First-principles data

* C$_7$H$_6$As$_2$ in P2$_1$: MS0 (remark: doubtful: it includes the strain energy of another functional's geometry) E$_{form}$ 0.1 eV per atom
* Ni$_2$TiLaGe$_2$ in P$\bar{3}$m1: BLYP theoretical E$_g$ 0.0 eV
* Al$_4$Ni$_2$IrCu in Pmm2: r²SCAN DOS within ~0.2 eV of E$_F$ 0.270 states/eV per atom
* In$_6$Sn$_6$P$_2$N in C2/m: SG4 (remark: doubtful: it includes the strain energy of another functional's geometry) E$_{form}$ 0.1 eV per atom
* beta-CoB$_4$O$_7$, ferromagnetic order: HSE06 magnetic moment 0.2 μB/atom
* V$_2$CAs$_2$ in R$\bar{3}$m, biaxial ε$_∥$ = +0.75%, (0001) plane: rev-vdW-DF2 energy relative to the unstrained structure 1.372 meV/atom, half-trace of the in-plane stress tensor (compression negative) 2.072 GPa
* Ta4Mo2C3 in P3m1: r²SCAN (remark: doubtful: the average over energy may be far from the value at the Fermi level itself, and can even change the other way) DOS within ~0.2 eV of E$_F$ 0.329 states/eV per atom
* Sc$_5$GeS$_4$ in I4/m: r²SCAN E$_{form}$ -1.9 eV per atom
* ordered Hf$_{0.5}$Zr$_{0.25}$Ti$_{0.25}$O$_2$ in C2/m, biaxial ε$_∥$ = +0.5%, (001) plane: GGA-PBEsol (remark: doubtful) m$_e$* 1.06 m_0
* MgAu5Ag2 in I4/mmm, +0.75% biaxial strain in the (100) plane: EAM (force field) energy relative to the unstrained structure 0.411 meV/atom, half-trace of the in-plane stress tensor (compression negative) 0.483 GPa
* Ti$_5$Co$_6$Mo in Cmmm: GGA-PBEsol (remark: without LO-TO splitting) highest-frequency Γ mode without LO–TO splitting 324 1/cm
* Ag3AuIn8 in I4122: r²SCAN volume 22 Å³ per atom
* Ni$_5$ZrSc$_4$ in P4/mmm: MACE-MPA-0 (machine-learned potential) G$_{VRH}$ 42.61 GPa, aggregate Young's modulus Y (VRH) 113.0 GPa, second-order elastic constant C$_{11}$ 170.8 GPa, second-order elastic constant C$_{12}$ 71.86 GPa, second-order elastic constant C$_{13}$ 77.32 GPa, second-order elastic constant C$_{33}$ 179.3 GPa
* Ga$_2$Co$_4$FeMn in R3m, biaxial ε$_∥$ = +3.6%, (11$\bar{2}$0) plane: MACE-MPA-0 (machine-learned potential) energy relative to the unstrained structure 30.63 meV/atom, half-trace of the in-plane stress tensor (compression negative) 10.52 GPa
* ZnSe in P4$_2$/mnm, biaxial ε$_∥$ = +0.75%, (100) plane: Stillinger-Weber (force field) volume 25 Å³ per atom [experimental value: unstrained ZnSe (F-43m): volume = 22.55 Å³/atom (diffraction)]
* V$_2$CaSe$_4$ in Pnma: r²SCAN (remark: doubtful: the average over energy may be far from the value at the Fermi level itself, and can even change the other way) DOS within ~0.4 eV of E$_F$ 0.497 states/eV per atom